Calculated properties

compound & space group & case & functional & remark & calculated band gap [eV] & experiment \\
\hline
SbPS & P1 & - & r2SCAN+rVV10 & - & 1.17 & - \\
Ti$_2$MnTe$_6$ (titanium manganese telluride) & C2/m, No. 12 & sheet, 1-layer-thick film & rVV10 & - & 0.00 & - \\
hcp Ru & P63/mmc & (10-11) surface, 4.1 Å film & HSE06 & - & 0.00 & bulk Ru (hexagonal, P63/mmc): band gap = 0 eV (a metal, no gap) \\
V$_2$W intermetallic & P$\bar{3}$m1, No. 164 & (10$\bar{1}$0) face, 3.7 Å slab & v2-sregTM & - & 0.00 & - \\
MoSn$_4$S$_{10}$ (molybdenum tin sulfide) & C2/m, No. 12 & - & HSE06 & doubtful & 0.23 & - \\
Ga4Al2PBi3Sb2 & P1 & - & revPBE0 & - & 0.69 & - \\
SrMgSi & Pnma & (100) surface, 7.7 Å film & HSE06 & - & 0.42 & - \\
Ba$_4$Na$_4$SeS$_3$F$_4$ & I4mm, No. 107 & - & HSE06 & - & 4.15 & - \\
Ti$_6$W$_3$Co$_2$Ni intermetallic & Cmmm, No. 65 & - & LDA & - & 0.00 & - \\
PdAgO$_2$ (palladium silver oxide) & P2/m, No. 10 & (001) face, 8.4 Å slab & r2SCAN & - & 0.00 & - \\
Au$_4$Ag$_3$Sn$_2$ intermetallic & C2/m, No. 12 & (100) face, 17.5 Å slab & LDA & - & 0.00 & - \\
ZrRh3Ge2 & P63/mmc & - & HSE06 & - & 0.00 & - \\
Ag$_2$HgGeSeTe$_3$ & Cm, No. 8 & - & r2SCAN & doubtful: the gap is so narrow that the bands may be crossed or inverted & 0.09 & - \\
Sc$_5$CuS$_8$ (scandium copper sulfide) & F$\bar{4}$3m, No. 216 & - & HSE06 & - & 2.16 & - \\
Fr$_3$IrF$_6$ (francium iridium fluoride) & Fm$\bar{3}$m, No. 225 & (110) face, 6.8 Å slab & HSE06 & doubtful: the cells may differ in a second way, such as a distortion that only some of them made, so their differences needn't come from the stated change & 2.85 & - \\
HfZrS$_2$Se$_2$ & Cm, No. 8 & sheet, 1-layer-thick film & sX-LDA & - & 1.14 & - \\
La$_2$Co$_2$O$_5$ (lanthanum cobalt oxide) & C2/c, No. 15 & - & HSE06 & - & 2.62 & - \\
Mg$_4$AgCu intermetallic & I422, No. 97 & (100) face, 13.0 Å slab & LDA & - & 0.00 & - \\
lutetium scandium oxide (LuScO$_3$) & Pnma, No. 62 & (100) face, 8.4 Å slab & HSE06 & - & 4.45 & - \\
PbSn$_3$SeS$_3$ & Cm, No. 8 & - & r2SCANh & - & 1.01 & - \\
RhAu$_8$ intermetallic & I4/mmm, No. 139 & (100) face, 8.6 Å slab & HSE06 & - & 0.00 & - \\
RhTeCl & C2/m, No. 12 & sheet, 1-layer-thick film & HSEsol & - & 2.24 & bulk RhTeCl (C2/m): band gap = 0.7 eV (295 K, transmission EELS excitation onset) \\
antifluorite magnesium methanide & - & - & HSE06 & - & 1.41 & - \\
Ti$_3$SnC (titanium tin carbide) & P4/mbm, No. 127 & (100) face, 11.8 Å slab & r2SCAN+SOC & - & 0.00 & - \\